Computed values

rocksalt sodium hydride, +1% biaxial strain in the (001) plane / PBE / theoretical E_g 3.76 eV
Ta₃VC₂N₂ (space group P3m1, no. 156) / PET-OMAD-S (machine-learned potential) / lowest q = 0 optical phonon frequency ν_opt (minus sign if imaginary) 85.99 cm^-1
NaZnCO3F (space group P-6m2), at 6 GPa / r2SCAN / volume change -5.764 %
PZT 50/50 (Pb₂ZrTiO₆) (space group Pmm2, no. 25), +4.5% biaxial strain in the (001) plane / SevenNet-0 (machine-learned potential) (remark: doubtful: the cells may differ in a second way, such as a distortion that only some of them made, so their differences needn't come from the stated change) / elastic strain energy 10.93 meV per atom
fluorite-type iridium oxide / PBEsol / density 12.63 g/cm3 [observed: IrO2 (tetragonal, P42/mnm): density = 11.66 g/cm³]
Bi₂Mn₂Ga₂O₉ (bismuth manganese gallium oxide) (space group Pbam, no. 55) / PBE+U / volume per atom 14.1 Å³/atom
niobium pentoxide (Nb₂O₅) (space group Pbam, no. 55) / PBEsol / volume per atom 17.3 Å³/atom [observed: Nb2O5 (C2/c): volume = 11.91 Å³/atom (diffraction)]
intermetallic AgCo₃ (space group Pm3̄m, no. 221) / r2SCAN (remark: doubtful: it includes the strain energy of another functional's geometry) / formation enthalpy 0.30 eV/atom